{"compound": "monoclinic Ca2Pt6As", "space_group": "C2/m", "method": "r2SCAN meta-GGA", "number of 5d electrons per platinum atom in filled states": 9.1, "normalized first moment of the occupied Pt 5d projected density of states about EF [eV]": -3.23, "number of 4s electrons per arsenic atom in filled states": 1.6, "normalized first moment of the occupied As 4s projected density of states about EF [eV]": -12.58, "number of 4p electrons per arsenic atom in filled states": 3.5, "normalized first moment of the occupied As 4p projected density of states about EF [eV]": -5.42}
{"compound": "orthorhombic Tb3Au5Zn", "space_group": "Cmcm", "method": "r2SCAN meta-GGA", "average Bader volume of Tb [Å^3]": 16.5, "average Bader volume of Au [Å^3]": 24.6, "average Bader volume of Zn [Å^3]": 13.2}
{"compound": "monoclinic Na2SrOsCl8", "space_group": "P2/m", "method": "r2SCAN+rVV10", "magnitude of the Sr quadrupole coupling constant [MHz]": 68.7, "highest-frequency Sr NQR line [MHz]": 10.5}
{"compound": "monoclinic Ba2Cu2NpSe5", "space_group": "C2/m", "method": "HSE06 hybrid DFT", "calculated min. direct gap [eV]": 1.36}
{"compound": "tetragonal Zr3Ni12Ga", "space_group": "P4/mmm", "method": "r2SCAN meta-GGA", "Zr 4d partial density of states at the Fermi level per eV per Zr atom": 0.13, "Ni 3d partial density of states at the Fermi level per eV per Ni atom": 0.35, "Ga 4s partial density of states at the Fermi level per eV per Ga atom": 0.023, "Ga 4p partial density of states at the Fermi level per eV per Ga atom": 0.13}
{"compound": "tetragonal V2CoAl", "space_group": "I4/mmm", "method": "r2SCAN meta-GGA", "volume-normalised absorption cross-section of a small spherical particle in water over 400–700 nm [μm²/μm³]": 9.3, "volume-normalised absorption cross-section of a small spherical particle in water over 700–1350 nm [μm²/μm³]": 3.8}
{"compound": "orthorhombic YAg2", "space_group": "Imma", "method": "r2SCAN meta-GGA", "formation energy [eV/atom]": -0.3, "observed": "YAg2 (I4/mmm): formation enthalpy -79.8 kJ/mol (high-temperature direct synthesis calorimetry)"}
{"compound": "Ni2CoTe2", "space_group": "Ibam", "method": "r2SCAN meta-GGA", "principal EFG component Vzz at the Ni site [×10²¹ V/m²]": -1.66, "(Vxx − Vyy)/Vzz at the Ni site": 0.61, "magnitude of the Ni quadrupole coupling constant [MHz]": 6.51, "highest-frequency Ni NQR line [MHz]": 3.45, "principal EFG component Vzz at the Co site [×10²¹ V/m²]": -0.66, "(Vxx − Vyy)/Vzz at the Co site": 0.10}
{"compound": "hexagonal NaSrBi", "space_group": "P-62m", "method": "HSE06 hybrid DFT", "calculated electronic band gap [eV]": 0.8}
{"compound": "monoclinic Ba2Zn2As3", "space_group": "C2/m", "method": "r2SCAN+rVV10", "rigidity modulus [GPa]": 33.5, "Young's modulus [GPa]": 82.5, "Poisson coefficient": 0.23, "crystal density [g/cm^3]": 5.71, "K [GPa]": 50.8, "AU": 0.23}
{"compound": "rhombohedral V3Fe4Ga", "space_group": "R-3m", "method": "r2SCAN meta-GGA", "net spin moment [μ_B/atom]": 0.6}
{"compound": "rhombohedral Mg2ScCr3Se8", "space_group": "R-3m", "method": "r2SCAN meta-GGA", "average on-site plus induced spin moment μs per Cr [μ_B]": 3}
{"compound": "Ti3PdZn4", "space_group": "P4/mmm", "method": "r2SCAN meta-GGA", "formation energy [eV/atom]": -0.3}
{"compound": "tetragonal Sr2ZrPd3Sb4", "space_group": "P-4m2", "method": "r2SCAN meta-GGA", "formation energy [eV/atom]": -0.9}
{"compound": "orthorhombic KNa2PtO2", "space_group": "Pnnm", "method": "r2SCAN meta-GGA", "formation energy [eV/atom]": -1.1}
{"compound": "monoclinic Tl2Hg2PtBr8", "space_group": "C2/m", "method": "r2SCAN+rVV10", "hull distance [meV atom⁻¹]": 16, "crystal binding energy relative to isolated atoms [eV/atom]": 2.49, "crystal density [g/cm^3]": 6.99, "formation enthalpy with spin-orbit coupling [eV/atom]": -0.591}